DFT results

A neutral H interstitial in RbMgIrCl6 (space group P312) (27-atom cell) was studied in B1WC, where its calculated largest E_g near the Fermi energy equals 1.861 eV, its calculated HOMO-LUMO gap equals 1.473 eV, its net magnetic moment of the simulation cell (spin only) equals 1 μB and its maximum atom-resolved spin moment equals 0.642 μB. Within DFT-r2SCAN, the (010) surface of Sc2Mn2Ga2C (space group C2/m) (4.9 Å film) is found to have a workfunction of 3.77 eV. Within DFT-r2SCAN, Ti2MoCu (space group #123) is found to have a mean density of states in a window of roughly ±0.2 eV centred on E_F of 0.937 states/eV per atom and a ⟨v_F⟩ of 3.385 10⁵ m/s. Within DFT-PBEsol, Rh_Si in Co2FeSi (space group #225) (1 in 8) (remark: doubtful) is found to have a mean density of states in a window of roughly ±0.4 eV centred on E_F of 0.912 states/eV per atom and a net magnetic moment of the simulation cell (spin only) of 41.42 μB. A neutral V-on-Zr antisite in ZrV4W (space group F-43m) (24-atom cell, from the pure elements) was studied in DFT-r2SCAN, where its ΔE_f equals 0.07 eV. Within MS-PBEl, Nb4CoPtAl6 (space group #164) is found to have a mean density of states in a window of roughly ±0.4 eV centred on E_F of 0.547 states/eV per atom. Within DFT-HSE06, Pt substituting for In (site 1 of 2) in InSnSb (space group R3m) (1 in 8) is found to have an energy of substitution of -0.45 eV. MgAgCuIn (space group #216) was studied in TM, where its mean density of states in a window of roughly ±0.2 eV centred on E_F equals 0.207 states/eV per atom and its ⟨v_F⟩ equals 13.50 10⁵ m/s. Within DFT-PBEsol, Al3In3PAs5 (space group P1) is found to have an enthalpy of formation of -0.31 eV/atom. L12 TaCo3 (space group #221) was studied in N12, where its mean density of states in a window of roughly ±0.4 eV centred on E_F equals 1.081 states/eV per atom. Within DFT-HSE06, the (11-20) facet of CrB2 (space group #166) (4.3 Å film) is found to have a mean density of states in a window of roughly ±0.2 eV centred on E_F of 0.309 states/eV per atom. Zn_In in ordered BaMg2In0.5Ga1.5 (space group #115) (1 in 4) was studied in DFT-HSE06, where its mean density of states in a window of roughly ±0.4 eV centred on E_F equals 0.531 states/eV per atom. The (100) facet of MoCoNi2 (space group #139) (7.0 Å film) was studied in DFT-r2SCAN, where its mean density of states in a window of roughly ±0.2 eV centred on E_F equals 1.160 states/eV per atom. The (110) facet of Pd8AgGa2 (space group #12) (11.4 Å film) was studied in DFT-r2SCAN, where its surface formation energy equals 1.58 J/m2. The (10-11) facet of VMo6 (space group #166) (11.2 Å film) was studied in r²SCAN+rVV10, where its workfunction equals 4.02 eV. Li2Mg3CdSc2Te8 (space group C2) was studied in DFT-HSE06, where its calculated electronic band gap equals 2.85 eV. ordered MoSe1.5Te0.5 (space group #10) was studied in EV93, where its electron effective mass equals 0.61 m0. ordered Ge0.8Si0.2 (space group #141) was studied in DFT-HSE06, where its calculated electronic band gap equals 0.94 eV. In the lab, Ge0.8Si0.2 (diamond, random alloy, Fd-3m) shows a band gap of 0.85 eV (300 K). PtNi2Cu5 (space group #139) was studied in DFT-r2SCAN, where its mean atomic volume equals 11.7 Å3/atom. Ni_Cu (site 2 of 3) in Cu2O3 (space group #65) (1 in 12) was studied in r²SCAN+rVV10, where its mean density of states in a window of roughly ±0.4 eV centred on E_F equals 0.403 states/eV per atom, its spin polarization around the Fermi energy equals -5.62 %, its net magnetic moment of the simulation cell (spin only) equals 7.903 μB and its maximum atom-resolved spin moment equals 0.692 μB. Within PET-OMat-S (machine-learned potential), Sr2Ni2Pd4Sn (space group #5) is found to have a bulk modulus of 86 GPa. Zn_Cu in RuCu3Al8 (space group #221) (1 in 6) was studied in r²SCAN+SOC, where its energy of substitution equals 0.42 eV. A (110)-oriented film of Cr4Al (about 9 Å thick ({310} on the underlying cubic axes)) was studied in DFT-PBEsol, where its mean density of states in a window of roughly ±0.2 eV centred on E_F equals 0.740 states/eV per atom. Re substituting for Cu in Cu2ZnSnS4 (space group I-42m) (1 in 8) was studied in HISS (remark: doubtful: the moment doesn't fit the electron count, so bands are partly filled on this k-mesh), where its calculated largest E_g near the Fermi energy equals 0.659 eV, its calculated HOMO-LUMO gap equals 0.000 eV, its net magnetic moment of the simulation cell (spin only) equals 1.25 μB and its maximum atom-resolved spin moment equals 0.425 μB. Within DFT-PBEsol, the (100) facet of Mg3IrCu (space group #63) (6.7 Å film) (remark: doubtful: the cell's symmetry or starting geometry may have kept it from a lower structure) is found to have a mean density of states in a window of roughly ±0.2 eV centred on E_F of 0.471 states/eV per atom. Within HSE06+D3(BJ), Li2UBr6 (space group #163) (remark: not the ground state) is found to have a net magnetization of 0.22 Bohr magnetons per atom. The (10-10) facet of Ca3RhIn3Ge2 (space group #189) (19.0 Å film) was studied in DFT-r2SCAN, where its workfunction equals 3.19 eV. Within DFT-PBEsol, Ba2PtPd3Ga4 (space group #21) is found to have an a-axis length of 6.296 angstrom, a lattice constant b of 6.302 angstrom and a c-axis lattice parameter of 10.36 angstrom. Within MACE-MPA-0 (machine-learned potential), CoNi2 (space group C2/c) is found to have a frequency of the lowest Γ-point optical mode (negative values denote imaginary frequencies) of 132.8 1/cm. Within DFT-PBEsol, neutral C_i in NbTi5Si6 (space group #71) (24-atom cell) (remark: doubtful: the average over energy may be far from the value at the Fermi level itself, and can even change the other way) is found to have a mean density of states in a window of roughly ±0.4 eV centred on E_F of 0.608 states/eV per atom. Within DFT-r2SCAN, a (001)-oriented film of Ni2PtF8 (about 8 Å thick (on the ordered crystal's own axes), with H for the outermost F) is found to have a conduction band minimum below the vacuum level of 4.33 eV. The (11-20) facet of BaMgAuZn (space group #160) (4.7 Å film) was studied in r²SCAN+SOC, where its surface formation energy equals 0.67 J/m2.